{"formula": "hexagonal Ti2Se", "sg": "P6_3/mmc, no. 194", "observed": "Ti2Se (Pnnm): volume = 16.46 Å³/atom (diffraction)", "xc": "optB88-vdW", "V/N [Å³ per atom]": 17.8}
{"formula": "orthorhombic CdLi2GeSe2Te2", "sg": "Fmm2, no. 42", "xc": "PBEsol", "polycrystalline shear modulus in the Voigt-Reuss-Hill approximation [GPa]": 11.76, "Young's modulus (Voigt–Reuss–Hill average) [GPa]": 31.41, "Poisson's ratio from the Hill-averaged bulk and shear moduli": 0.336, "longitudinal sound velocity v_l (polycrystalline) [km s⁻¹]": 3.173, "transverse acoustic velocity v_T in polycrystalline form [km s⁻¹]": 1.579}
{"formula": "cubic Cu2ZrY", "sg": "Fm-3m, no. 225", "xc": "r2SCAN", "density of states within about 0.2 eV of the Fermi energy [states/eV per atom]": 1.012, "⟨v_F⟩ [10⁵ m/s]": 2.973, "degree of spin polarisation around E_F [%]": 44.23, "maximum spin magnetic moment on a single atom [μB]": 0.409, "polarization-averaged intraband plasma energy [eV]": 4.741, "orientationally averaged ρλ figure of merit [10⁻¹⁶ Ω m²]": 9.924}
{"formula": "hexagonal Zr3N", "sg": "P6_322, no. 182", "xc": "BEEF-vdW", "density of states within about 0.2 eV of the Fermi energy [states/eV per atom]": 0.679}